N5 Zr4 (space group C2/m) | MACE-MPA-0 (machine-learned potential) (remark: without LO-TO splitting) | highest Γ-point phonon frequency: 654 1/cm
Bi1 Ca2 Mn1 O6 (space group C2/m) | v2-sregTM | total magnetic moment per atom: 0.30 μ_B/atom
Ba2 Bi1 O8 Sb3 (space group Cm) | MACE-MPA-0+D3(BJ) (machine-learned potential) | enthalpy of formation: -2.01 eV per atom
Ag2 Au1 In1 (space group P4/mmm) | r²SCAN | second-order elastic constant C13: 86.06 GPa | second-order elastic constant C33: 119.9 GPa | second-order elastic constant C44: 30.19 GPa | polycrystalline Poisson's ratio ν (Hill average): 0.399
Cd2 H2 O3 (space group P-3m1) | BEEF-vdW | enthalpy of formation: -1.03 eV per atom
ordered Cs0.5K0.5Te0.5Se0.5 (space group P3m1), +2.4% [11-20] uniaxial strain | HSE06 | theoretical lowest direct band-gap energy E_dir: 1.805 eV | directional harmonic mean hole mass ⟨1/mh*⟩⁻¹: 1.771 mₑ | strain energy Es: 0.411 meV per atom | longitudinal stress in uniaxial tension (+) or compression (−): 0.380 GPa
As3 F3 Ga4 (space group Cm) | r²SCAN | mean atomic volume: 18.6 Å3/atom
V4WIr5 (space group P4/mmm) | TPSS | mean atomic volume: 13.9 Å3/atom
C10H14O4Pd (space group P-1) | CAM-B3LYP | theoretical lowest direct band-gap energy E_dir: 6.962 eV
SnGeSe (space group P4/nmm) | WC (remark: doubtful: it includes the strain energy of another functional's geometry) | enthalpy of formation: -0.08 eV per atom
YLuAu6 (space group Pmm2) | r²SCAN-L | electronic density of states near the Fermi level (within about 0.2 eV): 0.331 states/eV per atom
ZnTe (space group P6422), at 8 GPa | GLLB-SC | theoretical bandgap: 1.17 eV [expt.: ZnTe (F-43m) at ambient pressure: band gap 2.3 eV (300 K)]
Pt2 Si4 Zr3 (space group C2/m), -0.75% (010) biaxial strain | r²SCAN | cell parameter a: 9.864 angstrom | cell parameter along the b axis: 4.075 angstrom | unit-cell edge length c: 7.901 angstrom | mass density: 8.621 g cm⁻³ | mean distance to the closest neighbouring atom: 2.489 angstrom | minimum first-shell coordination distance d_min of Pt: 2.329 angstrom
Sc1 Si1 Te3 (space group P-31m) | HSE06+D3 | second-order elastic constant C33: 17.99 GPa | second-order elastic constant C44: 5.73 GPa | polycrystalline Poisson's ratio ν (Hill average): 0.221
monoclinic HfO2 (space group P2_1/c), -2.25% (001) biaxial strain | HSE06@PBE | theoretical lowest direct band-gap energy E_dir: 6.011 eV [expt.: unstrained HfO2 (monoclinic, P21/c): smallest direct gap 5.61 eV (powder, 300 K, diffuse reflectance)]
Cs3 Ga1 O6 Tl2 (space group C2/m), -0.75% (010) biaxial strain | HSE06 (remark: doubtful) | directional harmonic mean hole mass ⟨1/mh*⟩⁻¹: 1.444 mₑ
W3SeS (space group Cmcm) | r²SCAN (remark: doubtful) | electronic density of states near the Fermi level (within about 0.2 eV): 0.663 states/eV per atom
Pd3 Sc2 Y1 (space group P4/mmm), +1.6% (001) biaxial strain | PBEsol (remark: doubtful) | strain energy Es: 5.604 meV per atom
Co1 Ir2 Rh1 Y2 (space group C2/m) | r²SCAN | enthalpy of formation: -0.67 eV per atom
C12H10Cl2HgN2O4 (space group P-1), -1.5% (001) biaxial strain | HSE06+D3 (remark: doubtful) | directional harmonic mean hole mass ⟨1/mh*⟩⁻¹: 2.657 mₑ
Ba2SrIn2As4 (space group C2/m) | HSE06 | theoretical bandgap: 0.81 eV
Mo1 Nb2 S8 Ta1 (space group P-6m2), +3% [1-100] uniaxial strain | vdW-DF-cx | electronic density of states near the Fermi level (within about 0.4 eV): 0.538 states/eV per atom
Y5CoPd4 (space group P4/mmm) | HSE06 | total magnetic moment per atom: 0.08 μ_B/atom
Zr2Ta3NbN2 (space group P4mm), +1.6% biaxial strain in the (001) plane | HSE06 | electronic density of states near the Fermi level (within about 0.2 eV): 0.472 states/eV per atom